Simulation summary

formula & symmetry & system & method & remark & result & experiment \\
\hline
NaOCN (sodium cyanate) & R3m & - & PBE0 & - & calculated band gap 6.7 eV & - \\
LiPd$_2$Cu & P4/mmm & - & r2SCAN & - & energy of formation -0.3 eV/atom & - \\
Li$_2$HgSiTe$_4$ & I$\bar{4}$ & wavelength: 2090 & crystal optics for second-harmonic generation (r2SCAN's bands, shifted to HSE06's gap) & - & birefringence at 2090 nm 0.130; shortest phase-matched harmonic 765 nm & - \\
SbTeCl$_9$ & P6$_3$ & - & r2SCAN+D4 & - & density 2.94 g/cm³; energy above competing phases 7 meV/atom & - \\
NiSb$_2$ (nickel diantimonide) & Pa$\bar{3}$ & - & r2SCAN & - & share of sunlight that a flat surface absorbs 36 %; plasmonic quality −ε1/ε2 at 633 nm 0.05; reflectance at 633 nm 66 %; transmittance of daylight through a film 10 nm thick 11 %; contrast of the reflectance between polarisations at 633 nm 0 points; mean ε2 of the transitions between bands from 800 to 2500 nm 44.8 & - \\
Na$_2$Tl$_2$SiSe$_4$ & C2/c & - & r2SCAN+rVV10 & - & net moment 0.0 μB/atom & - \\
TlSbSe2 & R-3m & - & r2SCAN & - & calculated least direct gap 0.06 eV & TlSbSe2 (monoclinic, P21): band gap = 0.82 eV (single crystal) \\
WS$_4$ & C2 & - & r2SCAN+D4 & or more & electron mass in the heaviest direction 50 mₑ & - \\
CsRh(SeO4)2 & P-3 & - & r2SCAN+rVV10 & - & energy of formation -1.0 eV/atom & - \\
Ti$_3$Pd$_2$Si$_3$ & Cmcm & - & r2SCAN & - & density 6.11 g/cm³; cohesive energy 5.32 eV/atom; states at Fermi level 0.619 per eV per atom & - \\
Zr2TiAlH & P4/mmm & - & r2SCAN & - & volume 16 Å³/atom & - \\
PbHfF6 & Fm-3m & - & r2SCAN & - & energy of formation -3.5 eV/atom & - \\
Rb2ZnI4 & P21/m & - & r2SCAN+rVV10 & - & density 4.19 g/cm³; energy above competing phases -32 meV/atom; cohesive energy 2.61 eV/atom & - \\
HgICl & Pmc2$_1$ & - & r2SCAN+rVV10 & - & density 6.10 g/cm³; energy above competing phases 41 meV/atom; cohesive energy 1.72 eV/atom & - \\
ZrSBr & Pmmn & - & PBE & - & density 3.99 g/cm³; energy above competing phases -5 meV/atom; cohesive energy 5.11 eV/atom; states at Fermi level 0.39 per eV per atom & - \\
Tl$_2$C$_2$O$_4$ (thallium(I) oxalate) & P2$_1$/c & - & r2SCAN+rVV10 & - & volume 15 Å³/atom & volume = 15.88 Å³/atom (296 K, diffraction) \\
Li$_2$HfN$_2$ & P$\bar{3}$m1 & - & PBEsol & - & mean electron mass 0.68 m_e & - \\
yellow thallium iodide & - & - & an optimally tuned hybrid (PBE-based) & - & tuned share of exact exchange at short range 36.2 %; spread of the Wannier function that it's tuned on 4.89 Å² & - \\
YTiO3Cl & C2/m & - & r2SCAN & - & volume 15 Å³/atom & - \\
Sr(N3)2 & C2/m & - & r2SCAN+rVV10 & - & volume 15 Å³/atom & - \\
Li$_2$SnSb & Fm$\bar{3}$m & - & r2SCAN & - & net moment 0.0 μB/atom & - \\
NiPd$_2$Be$_3$ & P4/mmm & - & r2SCAN & - & energy of formation -0.5 eV/atom & - \\
Re$_2$Ga$_3$Ge$_3$ & Cmmm & - & r2SCAN & - & energy of formation 0.0 eV/atom & - \\
RaBa & Pm-3m & - & PBE & - & density 4.52 g/cm³; cohesive energy 1.60 eV/atom; states at Fermi level 1.16 per eV per atom & - \\